Simulation summary

formula; space group; functional; remark; volume per atom [Å3/atom]; experimental value
Sn4Ge4Se3STe4; Cm; rev-vdW-DF2; -; 27.3; -
cubic antiperovskite SnSr3O; -; MS-B86bl; -; 28.2; -
Hf2GaSi2; C2/m; PET-MAD-S 1.6 (machine-learned potential); -; 16.9; -
In2Sr3As4; C2/m; PBEsol; -; 29.5; -
VPO5; P4/nmm; optB88-vdW; -; 11.4; VPO5 (Pnma): volume = 11.87 Å³/atom (diffraction)
RhLaMgSi2; F222; rev-vdW-DF2; -; 18.7; -
PdNbHf; P4/nmm; PBEsol; -; 17.6; -
NiAs-type CoS; P63/mmc; r2SCAN; -; 12.3; volume = 12.66 Å³/atom (diffraction)
AlZnAg2Te4; C2; r2SCAN; -; 30.3; -
Sc2ZnAl3; P63/mmc; MACE-MPA-0 (machine-learned potential); -; 17.8; -
Al5Zn2Zr; P-1; PBEsol; -; 16.6; -
Ca6SSe3Te2; C2/m; PBEsol; -; 26.7; -
CuAcF6; R-3m; HSE06; -; 12.7; -
ZnTiO3; Cmc21; r2SCAN+rVV10; -; 10.4; -
MoCu2Se4; P-42m; LDA; -; 22.4; -
La6AgAu3; Amm2; r2SCAN+D3(BJ)-ATM; -; 28.2; -
Sn2RhNiLa; P4/nmm; r2SCAN+rVV10; -; 20.6; -
PdAu2Sn4; C2/m; MACE-MPA-0 (machine-learned potential); -; 23.9; -
GaInAuCa; Cmc2_1; r2SCAN; -; 21.7; -
CoTi2Ge; Pmc2_1; r2SCAN; -; 14.7; -
ordered Mg0.375Zn0.625O; Pm; SevenNet-0 (machine-learned potential); -; 12.4; -
Sn2Tl2Ca2LiNa; P-4m2; HSE06; -; 26.9; -
Sr2FeMoO6; I4/m; r2SCAN; -; 12.3; Sr2FeMoO6 (I4/mmm): volume = 12.28 Å³/atom (diffraction)
Al2Cu2Ag; P4/mbm; PET-MAD-S 1.6 (machine-learned potential); -; 14.2; -
NbSc2Si2; P4/mbm; PBEsol; -; 17.4; -
CrRh2; I4/mmm; PBEsol; -; 12.8; -
In3P2As; Pmn2_1; MACE-MPA-0 (machine-learned potential); -; 27.6; -
Ag2Mg4CaSr; Pmm2; PBEsol; -; 25.4; -
CrZrV2N4; Pmmm; r2SCAN; -; 10.0; -
SnAlZn2Ca; F222; PBEsol; doubtful: it relaxed to a cell whose proportions differ from the given one's by over 8%; 20.4; -
ZnCd2Se3; Cmc2_1; HSE06; -; 26.9; -
LaK3Br6; R-3; PBEsol; -; 39.8; -